Calculated properties

SiO2 (space group R32) was studied in r2SCAN0, where its calculated smallest direct band-gap energy E_g,dir equals 8.69 eV and its volumetric mass density equals 2.11 g/cc. As measured, SiO2 (P42/mnm) has an optical gap of 8.75 eV (single crystal, 290 K, optical absorption threshold). As measured, SiO2 (amorphous, fused quartz fiber) has a density of 2.2 g/cm³.

Within r2SCAN, PtPb2O6 (space group #58) is found to have a calculated smallest direct band-gap energy E_g,dir of 1.02 eV.

Tl2PdCl4 (space group P4/mmm) was studied in r2SCAN+rVV10, where its calculated smallest direct band-gap energy E_g,dir equals 1.62 eV.

ZnMg2N2 (space group #156) was studied in HSE06, where its calculated smallest direct band-gap energy E_g,dir equals 1.84 eV.

Within r2SCAN+U, VFeCoO4 (space group #6) is found to have a calculated smallest direct band-gap energy E_g,dir of 1.01 eV.

Within HSE06, LiKS2O7 (space group #1) is found to have a calculated smallest direct band-gap energy E_g,dir of 7.15 eV.

AgNaH2 (space group #15) was studied in HSE06, where its calculated smallest direct band-gap energy E_g,dir equals 2.38 eV.

Within HSE06+D3, FeMn2Cl6 (space group #58) is found to have a calculated smallest direct band-gap energy E_g,dir of 3.83 eV and a volumetric mass density of 3.32 g/cc.